Computed values

With r2SCAN, we obtain for Zr3PbC (Cmcm) a bulk modulus of 123 GPa.
Calculations on Sr2Ta2O7 (Cmcm) with r²SCAN+rVV10 yield a bulk modulus of 141 GPa.
With PBEsol, we obtain for Pt3Si (Pnma) a bulk modulus of 216 GPa.
With r2SCAN, we obtain for Zr4AsTe5 (R-3m) a bulk modulus of 28 GPa.
With r2SCAN, we obtain for trirutile-type LiV2F6 a bulk modulus of 90 GPa.
With r²SCAN+U, we obtain for La3Fe5O12 (Ia-3d) a bulk modulus of 151 GPa.
With r2SCAN, we obtain for Y5Pb4 (Cmce) a bulk modulus of 60 GPa.
With r²SCAN+rVV10, we obtain for Co2ZnGe (Fm-3m) a bulk modulus of 195 GPa.
Calculations on NaCu3Se2 (C2/m) with r²SCAN+rVV10 yield a bulk modulus of 47 GPa.
Calculations on RbFeF3 (Cmmm) with r²SCAN+U yield a bulk modulus of 77 GPa.
Calculations on Ti2GeSi3 (C2221) with r2SCAN yield a bulk modulus of 141 GPa.
Calculations on RbFeF4 (P4/mmm) with r²SCAN+U yield a bulk modulus of 55 GPa.
Calculations on BaAlF5 (P2_12_12_1) with r2SCAN yield a bulk modulus of 46 GPa.
Calculations on Ag2MgSiSe4 (Pc) with r²SCAN+rVV10 yield a bulk modulus of 54 GPa.
With r²SCAN+rVV10, we obtain for Ga4BiAs3 (P-43m) a bulk modulus of 64 GPa.
Calculations on PbO (P4/nmm) with r2SCAN yield a bulk modulus of 24 GPa. In the lab, it shows a bulk modulus of 23.1 GPa (powder, high-pressure X-ray diffraction).